Experimentally, unstrained WB (I41/amd) has a volume of 10.27 Å³/atom (diffraction). HSE06 predicts that beta-tungsten monoboride [Cmcm] (-1.2% uniaxial strain along [010]) has a volume of 10.2 Å³/atom.